{"compound": "monoclinic PbO2", "space_group": "C2/m", "system": "at 3 GPa", "expt.": "PbO2 (P42/mnm) at ambient pressure: volume = 13.88 Å³/atom (diffraction)", "method": "DFT (r2SCAN)", "volume [Å³ per atom]": 13.8}
{"compound": "In2Ga2S3Se", "space_group": "P3m1", "system": "at 3 GPa", "method": "DFT-LDA", "volume [Å³ per atom]": 22.0}
{"compound": "alpha-SnS", "space_group": "Pnma", "expt.": "volume = 24.31 Å³/atom (diffraction)", "method": "PET-OMAD-S (machine-learned potential)", "remark": "doubtful: it relaxed to a cell whose proportions differ from the given one's by over 8%", "volume [Å³ per atom]": 23.2}
{"compound": "CsAlTe2", "space_group": "C2", "method": "DFT (PBEsol)", "volume [Å³ per atom]": 45.7}
{"compound": "monoclinic YTl2BiSeS3", "space_group": "Pm", "method": "PET-OMAD-S (machine-learned potential)", "volume [Å³ per atom]": 26.3}
{"compound": "tetragonal ordered Cs1.5Rb0.5Te", "space_group": "P-4m2", "system": "+1.5% biaxial strain in the (001) plane", "method": "DFT (r2SCAN)", "volume [Å³ per atom]": 59.1}
{"compound": "orthorhombic MgCuAl", "space_group": "Imma", "method": "DFT (r2SCAN)", "volume [Å³ per atom]": 15.6}
{"compound": "ZrAsSe", "space_group": "Immm", "method": "DFT-LDA", "volume [Å³ per atom]": 19.5}
{"compound": "yavapaiite-type SrGeP2O8", "space_group": "C2/m", "expt.": "SrGeP2O8 (C2/c): volume = 12.17 Å³/atom (293 K, diffraction)", "method": "DFT (r2SCAN)", "volume [Å³ per atom]": 12.2}
{"compound": "layered perovskite Sr2Nb2O7", "space_group": "Cmc21", "expt.": "volume = 13.58 Å³/atom (diffraction)", "method": "HISS", "volume [Å³ per atom]": 13.7}
{"compound": "monoclinic Al4Ga2N3P3", "space_group": "Cm", "method": "rVV10", "volume [Å³ per atom]": 15.8}
{"compound": "monoclinic Ge6S5Se", "space_group": "C2/m", "method": "PET-MAD-S 1.6 (machine-learned potential)", "volume [Å³ per atom]": 20.4}
{"compound": "triclinic MgHgSn2AsP3", "space_group": "P1", "method": "MACE-MPA-0 (machine-learned potential)", "volume [Å³ per atom]": 26.3}
{"compound": "trigonal Mg2PbS3", "space_group": "P-3m1", "system": "-1% biaxial strain in the (0001) plane", "method": "DFT (PBEsol)", "volume [Å³ per atom]": 19.8}
{"compound": "NbTi3Si4", "space_group": "Pm", "method": "DFT (PBEsol)", "volume [Å³ per atom]": 14.6}
{"compound": "tetragonal TiCoPtGa", "space_group": "I-4m2", "method": "DFT (PBEsol)", "volume [Å³ per atom]": 13.3}
{"compound": "tetragonal Ta3TiCN3", "space_group": "P4mm", "method": "DFT (r2SCAN)", "volume [Å³ per atom]": 10.5}
{"compound": "rhombohedral ordered Sn0.2Ge0.2Si0.6", "space_group": "R3m", "method": "PET-MAD-S 1.6 (machine-learned potential)", "volume [Å³ per atom]": 23.4}
{"compound": "Nb3MoCN2", "space_group": "Immm", "method": "HSE03", "volume [Å³ per atom]": 11.6}
{"compound": "Ti3Ta2NbW3Al3", "space_group": "Cmm2", "method": "PET-OMAD-S (machine-learned potential)", "volume [Å³ per atom]": 16.2}
{"compound": "Ti2AlC", "space_group": "R3m", "method": "MS2", "volume [Å³ per atom]": 13.8}
{"compound": "orthorhombic WP2", "space_group": "Cmc21", "system": "+1% biaxial strain in the (100) plane", "expt.": "unstrained WP2 (Cmc21): volume = 14.64 Å³/atom (diffraction)", "method": "hybrid DFT (HSE06)", "volume [Å³ per atom]": 14.7}
{"compound": "ZrAuIn", "space_group": "F-43m", "method": "PET-OMAD-S (machine-learned potential)", "volume [Å³ per atom]": 22.0}
{"compound": "wolframite-type InVO4", "system": "+1.5% biaxial strain in the (100) plane", "expt.": "unstrained InVO4 (Cmcm): volume = 13.53 Å³/atom (diffraction)", "method": "PET-OMat-S (machine-learned potential)", "volume [Å³ per atom]": 11.7}